MgZn₂O₃ (space group Imm2) / SevenNet-l3i5 (machine-learned potential) / ΔE_f: -1.83 eV atom⁻¹
In₂Al₅P₄As₃ (space group R3m) / r2SCAN+SOC / ΔE_f: -0.57 eV atom⁻¹
Be₅Sc (space group P6/mmm) / SevenNet-l3i5 (machine-learned potential) / ΔE_f: -0.23 eV atom⁻¹
Be₃CdZn₂Se₆ (space group P3m1) / PET-OMat-S (machine-learned potential) / ΔE_f: -0.66 eV atom⁻¹
HgPbSn₂Te₄ (space group P2/m) / PET-OMAD-S (machine-learned potential) / ΔE_f: -0.25 eV atom⁻¹
double perovskite Ba₂CdTeO₆ / r2SCAN+rVV10 (remark: doubtful: it includes the strain energy of another functional's geometry) / ΔE_f: -2.30 eV atom⁻¹
LaZnAs (space group P6₃/mmc) / PET-MAD-S 1.6 (machine-learned potential) / ΔE_f: -0.94 eV atom⁻¹
ZrCoNiSi2 (space group I-4m2) / GGA-PBEsol / ΔE_f: -0.87 eV atom⁻¹
Y₂ZnGe₃ (space group P6̄m2) / optB88-vdW (remark: doubtful: it includes the strain energy of another functional's geometry) / ΔE_f: -0.55 eV atom⁻¹
MgSc₂Zn (space group Fm3̄m) / SevenNet-l3i5 (machine-learned potential) / ΔE_f: -0.20 eV atom⁻¹
YPt₂Cu₃ (space group Imm2) / r2SCAN+SOC / ΔE_f: -0.58 eV atom⁻¹
InAl2B2N5 (space group Imm2) / HSE / ΔE_f: -0.74 eV atom⁻¹
ZrNbAlC (space group P-3m1) / TPSS / ΔE_f: -0.66 eV atom⁻¹
GaAl2BSb4 (space group Pm) / r2SCAN+SOC / ΔE_f: -0.02 eV atom⁻¹
NaCu₂VSe₄ (space group P4̄2m) / GGA-PBEsol / ΔE_f: -0.58 eV atom⁻¹
Ir3InAl2 (space group P4/mmm) / GGA-PBEsol / ΔE_f: -0.64 eV atom⁻¹
HgZn3TeS3 (space group Cm) / r2SCAN+D3(BJ) / ΔE_f: -0.69 eV atom⁻¹
Pb₄Sn₂SeTe₅ (space group P3m1) / GGA-PBEsol / ΔE_f: -0.37 eV atom⁻¹
HfW2N2 (space group Immm) / MS-B86bl / ΔE_f: -0.38 eV atom⁻¹
NbNiGe (space group I4/mmm) / HSE / ΔE_f: -0.52 eV atom⁻¹
RhCu₂ (space group C2/m) / r²SCAN / ΔE_f: 0.08 eV atom⁻¹
NaNCO (space group R3̄) / r²SCAN / ΔE_f: -0.24 eV atom⁻¹
Nb₃Cu (space group Cmmm) / HSE (remark: doubtful: it includes the strain energy of another functional's geometry) / ΔE_f: 0.05 eV atom⁻¹
Rh₂Cl₂I₃Br (space group P1) / rVV10 / ΔE_f: -0.72 eV atom⁻¹
Ca₂Cu₂Ge₂C (space group C2/m) / DFT-LDA (remark: doubtful: it includes the strain energy of another functional's geometry) / ΔE_f: -0.16 eV atom⁻¹
LaZnAl₃ (space group I4̄m2) / DFT-LDA / ΔE_f: -0.39 eV atom⁻¹
AlYPd₂ (space group P4/mmm) / GGA-PBEsol / ΔE_f: -0.82 eV atom⁻¹
NiSbSe (space group Pmn2₁) / rev-vdW-DF2 / ΔE_f: -0.32 eV atom⁻¹
MgSb₂O₆ (space group C2/m) / DFT-LDA / ΔE_f: -1.61 eV atom⁻¹ [expt.: MgSb2O6 (bystromite (tetragonal), P42/mnm): formation enthalpy -1743 kJ/mol, or -2.007 eV/atom (powder, 298.15 K, high-temperature oxide melt solution calorimetry)]
Sr₂Cu₂HgO₂Se₂ (space group I4/mmm) / r²SCAN / ΔE_f: -1.25 eV atom⁻¹
Y4Ru3Pd (space group P4/mmm) / DFT-LDA / ΔE_f: -0.46 eV atom⁻¹
K2PbZrTe4 (space group P2/m) / r²SCAN / ΔE_f: -1.05 eV atom⁻¹